- Sr₈AuSb₅ [I4̄, no. 82]: r2SCAN+rVV10 energy spacing of the two uppermost valence bands 0.00 eV
- Ti₃TaIn₂ [P3̄m1, no. 164]: r2SCAN meta-GGA Ta-site Vzz -3.39 ×10²¹ V/m², η of the EFG at Ta 0.00, Ta quadrupolar coupling constant CQ (absolute value) 260 MHz, highest Ta NQR frequency 55.6 MHz, In-site Vzz 2.07 ×10²¹ V/m², η of the EFG at In 0.00
- CaAsI [P2₁/m, no. 11]: r2SCAN+rVV10 ΔHf -1.37 eV per atom
- KBaAu2H6 [C2/c]: r2SCAN meta-GGA K-site Vzz 2.95 ×10²¹ V/m², η of the EFG at K 0.55, K quadrupolar coupling constant CQ (absolute value) 4.30 MHz, highest K NQR frequency 2.26 MHz, Ba-site Vzz -3.06 ×10²¹ V/m², η of the EFG at Ba 0.57
- Ca₂Ag₃GaGe₄ [P4̄m2, no. 115]: r2SCAN meta-GGA plasma frequency 4.58 eV, root-mean-square Fermi velocity 8.07 ×10⁵ m/s, interconnect figure of merit ρλ 20.1 ×10⁻¹⁶ Ω m², lowest free-carrier plasma energy 1.73 eV, maximum plasma energy ħω_p 5.48 eV, resistivity × MFP along the best axis 14.3 ×10⁻¹⁶ Ω m²
- Rb2NaUF8 [I-4m2]: r2SCAN+U shifted to the HSE06 gap refractive index in the long-wavelength limit 1.50, optical permittivity ε_opt 2.24, optical constant n at 589 nm 1.51, double refraction at long wavelengths 0.008, Δn at 589 nm 0.009, Abbe number 51
- Hf4MnZn3 [P4/mmm]: r2SCAN meta-GGA Hf–Mn nearest-neighbor distance 2.73 Å, Hf–Zn nearest-neighbor distance 2.83 Å
- Ba₆Bi₂SbAs [P2₁/c, no. 14]: r2SCAN+rVV10 electron effective mass m* 0.23 m_e
- Ca₈RhAg₂ [C2/m, no. 12]: r2SCAN meta-GGA real permittivity ε′ at 633 nm -6.7, Im(ε) at 633 nm 8.3
- ScNi₅ [F4̄3m, no. 216]: r2SCAN meta-GGA scandium 3d density of states at the Fermi energy per eV per scandium atom 0.45, nickel 3d density of states at the Fermi energy per eV per nickel atom 1.05
- MgCoCr₄O₈ [I4̄m2, no. 119]: r2SCAN meta-GGA Curie-Weiss temperature θCW -320 K
- RhZn₃ [I4/mmm, no. 139]: r2SCAN meta-GGA worst-axis resistivity scaling figure of merit ρ0 × λ 17.6 ×10⁻¹⁶ Ω m²
- Sr2ScRh4As3 [P-4m2]: r2SCAN meta-GGA reflectivity for light of wavelength 450 nm 44 %, reflectivity for light of wavelength 550 nm 41 %, reflectivity for light of wavelength 633 nm 46 %, reflectivity for light of wavelength 650 nm 45 %
- Zr6MoAg [I4/mmm]: r2SCAN meta-GGA reflectivity for light of wavelength 450 nm 57 %, reflectivity for light of wavelength 550 nm 60 %, reflectivity for light of wavelength 633 nm 59 %, reflectivity for light of wavelength 650 nm 60 %
- Ca₅Ir₂Bi [I4/mcm, no. 140]: r2SCAN meta-GGA Im ε_inter at ħω = 0.5 eV 37, Im ε_inter at ħω = 0.75 eV 22, Im ε_inter at ħω = 1 eV 20, Im ε_inter at ħω = 1.25 eV 14, Im ε_inter at ħω = 1.5 eV 8.6, Im ε_inter at ħω = 2 eV 9.7
- PaNp2S3 [C2/m]: r2SCAN meta-GGA Pa magnetic moment -0.49 Bohr magnetons
- HfNi4Rh [F-43m]: r2SCAN meta-GGA optical absorption per unit volume of a small spherical particle in water between 400 and 700 nm 16 μm²/μm³, optical absorption per unit volume of a small spherical particle in water between 700 and 1350 nm 3.6 μm²/μm³
- C₇H₅ONS [P2₁, no. 4]: r2SCAN+rVV10 volume 10.6 Å3/atom [expt.: volume = 10.97 Å³/atom (165 K, diffraction)]
- Sr2CrN3 [Cmcm]: r2SCAN meta-GGA elastic modulus c44 61.6 GPa, elastic modulus c55 48.0 GPa, elastic modulus c66 26.1 GPa
- Ce(SO₄)(OH) [P2₁/c, no. 14]: r2SCAN+U S quadrupolar coupling constant CQ (absolute value) 2.28 MHz, highest S NQR frequency 1.22 MHz
- Sc₃RhAg [Cmcm, no. 63]: r2SCAN meta-GGA average Bader volume of Sc 13.7 Å3, average Bader volume of Rh 29.0 Å3, average Bader volume of Ag 25.7 Å3
- BaScPuO₆ [P3̄1c, no. 163]: HSE06 hybrid DFT calculated energy gap 3.13 eV
- La₂NiRu₂ [Immm, no. 71]: r2SCAN meta-GGA density of electronic states at εF 0.70 per eV per atom
- RbK₂GeSe₃ [C2/m, no. 12]: r2SCAN+rVV10 Ge–Se nearest-neighbor distance 2.36 Å, K–Se nearest-neighbor distance 3.30 Å, Rb–Se nearest-neighbor distance 3.31 Å